First-principles data

We ran hybrid DFT (HSE06) on LuCuSe2 (I-42d, No. 122) and found that its computed energy band gap is 2.5 eV.

When chalcopyrite silver indium telluride is calculated with r2SCAN with spin-orbit coupling, the split-off energy Δ0 at the VBM in r²SCAN is 0.645 eV, the r²SCAN spin-splitting energy ΔE at the VBM is 3 meV, the valence-band-edge Rashba constant calculated with r²SCAN is 0.24 eV Å, the fraction of the valence-band-edge spin texture along a single axis (r2SCAN) is 50 % and the overall single-axis fraction of the VBM spin texture (r2SCAN) is 50 %.

When Cd2SnSe4 (P2221) is calculated with hybrid DFT (HSE06), the computed Eg^dir is 1.73 eV.

When Li4Ni3F12 (P-1, No. 2) is calculated with r2SCAN+U, the volume is 10 Å3/atom.

When Mg2ScCr3O8 (C2, No. 5) is calculated with a test of r2SCAN+U's magnetic order (no splitting calculated), the average altermagnetic spin splitting (HSE06) is 0.000 eV.

We ran the learned potential PET-MAD, at its own relaxed structure and not DFT's on Y2ZrGe2 (P4/mbm) and found that its MLIP-relaxed volume is 23.02 Å3/atom, its formation energy from a machine learning potential at its own optimized geometries is -0.847 eV per atom and its energy relative to competing phases from a machine-learning potential at its own optimized geometries is 116 meV/atom.

When CeOBr2 (P63/mmc) is calculated with r2SCAN+rVV10, the total magnetic moment per atom is 0.0 μB per atom.

When CaMg2Bi2 (P-3m1, No. 164) is calculated with DFT (r2SCAN), the volume is 30 Å3/atom. Experimentally, it has a volume of 29.76 Å³/atom (diffraction).

We ran DFT (r2SCAN) on Sr3Co2Rh4Si6 (I-4m2, No. 119) and found that its computed energy band gap is 0.0 eV.

When cristobalite-type boron phosphate (I-4, No. 82) is calculated with a fit to the RPA's screening (on r2SCAN's bands), the range-separation parameter of the model dielectric function is 1.47 Å⁻¹.

We ran hybrid DFT (HSE06) on SrAu2ThO4 (P2/m, No. 10) and found that its volume is 19 Å3/atom.

We ran DFT (r2SCAN) on Tl2PdCl4 (P4/mmm, No. 123) and found that its total magnetic moment per atom is 0.0 μB per atom.

We ran DFT (r2SCAN) on L21 Fe2TiGe and found that its volume is 12 Å3/atom.

We ran DFT (PBE) on Zr4GeTe2 (I4/mcm, No. 140) and found that its density ρ is 7.22 g cm⁻³, its energy relative to competing phases is 79 meV/atom, its cohesive energy (E_coh) is 5.53 eV per atom and its DOS at the Fermi level is 0.65 per eV per atom.

We ran DFT (r2SCAN) on Li2La2Si3 (Cmcm, No. 63) and found that its density ρ is 4.23 g cm⁻³, its energy relative to competing phases is -22 meV/atom, its cohesive energy (E_coh) is 4.26 eV per atom and its DOS at the Fermi level is 0.14 per eV per atom.

We ran DFT (r2SCAN) on Mn2WN4 (Fd-3m, No. 227) and found that its volume is 11 Å3/atom.

When TiBrCl (C2/m, No. 12) is calculated with DFT (r2SCAN), the density ρ is 3.79 g cm⁻³, the energy relative to competing phases is -2 meV/atom and the cohesive energy (E_coh) is 4.02 eV per atom.

We ran DFT (r2SCAN) on Ba2Pt9Ag2Cd6 (R-3m, No. 166) and found that its E_f is -0.5 eV per atom.

We ran DFT (PBE) on MnNi8Sb (P4/m, No. 83) and found that its total magnetic moment per atom is 0.0 μB per atom.

When LiTc (P-6m2, No. 187) (no spin) is calculated with DFT (r2SCAN), the bulk elastic modulus is 79 GPa.

When Li8Fe3N6 (Cc, No. 9) is calculated with DFT (r2SCAN), the volume is 10 Å3/atom.

When Ba4TiSi3O12 (P1, No. 1) is calculated with hybrid DFT (HSE06), the total magnetic moment per atom is 0.0 μB per atom.

When Pd2CuSn (Pmma) is calculated with DFT (r2SCAN), the E_f is -0.3 eV per atom.

We ran DFT (r2SCAN) on Sr2CoWO6 (I4/m) and found that its E_f is -2.6 eV per atom.

We ran DFT (r2SCAN) on KSCN (potassium thiocyanate) (Cm, No. 8) and found that its density ρ is 1.59 g cm⁻³, its energy relative to competing phases is 74 meV/atom and its cohesive energy (E_coh) is 4.54 eV per atom. When KSCN (phase not stated) is measured, the density is 1.886 g/cm³ (287 K, orthorhombic).

We ran DFT (r2SCAN) on KPF6 (potassium hexafluorophosphate) (R-3, No. 148) and found that its volume is 13 Å3/atom. When KPF6 (Pa-3) is measured, the volume is 14.32 Å³/atom (diffraction).

We ran r2SCAN+rVV10 on AuCN (gold(I) cyanide) (P6mm, No. 183) and found that its E_f is 0.4 eV per atom.

We ran DFT (r2SCAN) on MnPdAs (Pnma, No. 62) and found that its computed energy band gap is 0.0 eV.

We ran DFT (r2SCAN) on Nb4MnB5 (Cmcm, No. 63) (remark: the magnetic order is undecided) and found that its total magnetic moment per atom is 0.2 μB per atom.

We ran DFT (r2SCAN) on TlBiF6 (Amm2, No. 38) and found that its computed energy band gap is 2.1 eV.

When CNSeI (Cmc21, No. 36) is calculated with r2SCAN+D4, the total magnetic moment per atom is 0.0 μB per atom.

We ran r2SCAN+U on TiVClF5 (P1, No. 1) and found that its maximum local moment m_max is 2.15 μB, its spontaneous magnetization is 0.31 T and its FM stabilisation energy against the most favourable competing order is 9.6 meV per magnetic atom.